{"compound": "Li2PdH3", "space_group": "Cmcm, no. 63", "method": "DFT (r2SCAN)", "net magnetic moment μ [Bohr magnetons per atom]": 0.00}
{"compound": "BaLa2S4", "space_group": "I-42d, no. 122", "method": "DFT (r2SCAN)", "clamped-ion dielectric permittivity ε(∞)": 6.59}
{"compound": "KAuCl3", "space_group": "I4/m", "method": "r²SCAN+rVV10 with independent particles and HSE06's gap", "remark": "on HSE06's gap", "theoretical maximum solar cell efficiency for a film 30 nm thick [%]": 16.2, "abs. coeff. (589 nm) [per μm]": 30.81}
{"compound": "CsTe2O6", "space_group": "R-3m, no. 166", "method": "DFT (r2SCAN)", "V/N [Å^3/atom]": 15.8, "measured": "volume = 15.55 Å³/atom (298 K, diffraction)"}
{"compound": "cubic SrZrO3", "space_group": "Pm-3m", "method": "DFT (r2SCAN)", "net magnetic moment μ [Bohr magnetons per atom]": 0.00}
{"compound": "NaAl(SO4)2 (sodium aluminium sulfate)", "space_group": "P1, no. 1", "system": "no spin", "method": "DFT (r2SCAN)", "calculated Eg (direct) [eV]": 6.74}
{"compound": "ordered Ta0.5Nb0.5Te2", "space_group": "P2/m, no. 10", "method": "r²SCAN+rVV10, from the Fermi surface", "average plasma frequency ωp [eV]": 3.57}
{"compound": "Na2(NO3)(OH)", "space_group": "Cm, no. 8", "method": "r²SCAN+rVV10", "enthalpy of formation [eV per atom]": -1.18}
{"compound": "HoBi", "space_group": "Fm-3m", "method": "PBEsol, quasi-harmonic to first order", "mean linear CTE (300–1000 K, PBEsol) [10⁻⁶/K]": 11.2, "PBEsol coefficient of linear thermal expansion (CLTE) at 300 K, averaged over the three axes [10⁻⁶/K]": 11.1, "thermodynamic Gruneisen parameter γth from PBEsol at T = 300 K": 1.46, "αV BT (300 K, PBEsol) [MPa/K]": 2.01, "measured": "linear thermal expansion coefficient = 10.5 10⁻⁶/K (300 K)"}
{"compound": "(HF)3(NF3)", "space_group": "P21, no. 4", "method": "r²SCAN+D3", "net magnetic moment μ [Bohr magnetons per atom]": 0.00}
{"compound": "CaInSbTe", "space_group": "P3m1, no. 156", "method": "HSE06, on the structure from r²SCAN+rVV10", "HSE06 electronic dielectric constant": 9.65}
{"compound": "Li2MgPb", "space_group": "F-43m", "method": "DFT (r2SCAN)", "enthalpy of formation [eV per atom]": -0.34}
{"compound": "ordered Zr1.5Ti0.5PbC", "space_group": "P3m1, no. 156", "method": "DFT (r2SCAN)", "intraband plasma energy at the r2SCAN level [eV]": 4.64, "r2SCAN square-wire resistivity ρ (w = 8 nm, T = 300 K) [μΩ·cm]": 24.3, "phonon-limited resistivity at 77 K from the Ziman formula (r2SCAN) [μΩ·cm]": 3.18, "r2SCAN phonon-limited TCR at 300 K [% per K]": 0.39, "electron transport lifetime τtr at 300 K (Drude model, r2SCAN) [fs]": 10.6, "resistivity anisotropy ρ_max/ρ_min (r2SCAN)": 6.16}
{"compound": "InI2Br", "space_group": "I4/mmm, no. 139", "method": "r²SCAN+rVV10", "net magnetic moment μ [Bohr magnetons per atom]": 0.00}
{"compound": "Ba2Rh3Au", "space_group": "R-3m", "method": "r²SCAN+rVV10", "enthalpy of formation [eV per atom]": -0.34}
{"compound": "CsCl-type ruthenium monoaluminide", "method": "DFT (r2SCAN)", "D_calc [g/cm^3]": 8.02, "signed distance to the hull of all other phases (positive above) [meV/atom]": -74, "energy of cohesion [eV per atom]": 5.66, "density of states at the Fermi energy [per eV per atom]": 0.77, "measured": "density = 7.95 g/cm³ (B2)"}
{"compound": "CaBiI2", "space_group": "R-3m, no. 166", "method": "rev-vdW-DF2", "V/N [Å^3/atom]": 39.9}
{"compound": "K2CaZn2Te4", "space_group": "C2/m, no. 12", "method": "r²SCANh", "enthalpy of formation [eV per atom]": -1.17}
{"compound": "KNaReH9", "space_group": "P-62m", "method": "r²SCAN+rVV10", "net magnetic moment μ [Bohr magnetons per atom]": 0.00}
{"compound": "Li2MgAl3", "space_group": "I41/amd, no. 141", "method": "DFT-PBEsol", "net magnetic moment μ [Bohr magnetons per atom]": 0.00}
{"compound": "ordered K0.5Na1.5Ra", "space_group": "P63/mmc, no. 194", "method": "DFT (r2SCAN)", "enthalpy of formation [eV per atom]": 0.02}
{"compound": "cubic titanium trialuminide", "method": "DFT (r2SCAN)", "enthalpy of formation [eV per atom]": -0.41, "measured": "TiAl3 (I4/mmm): formation enthalpy = -34 kcal/mol"}
{"compound": "Mn7CuSi13", "space_group": "Cc, no. 9", "method": "DFT (r2SCAN)", "D_calc [g/cm^3]": 5.37, "energy of cohesion [eV per atom]": 4.32}
{"compound": "CaZnTi2O6", "space_group": "P42/nmc, no. 137", "method": "hybrid DFT (HSE06)", "calculated band gap [eV]": 3.46}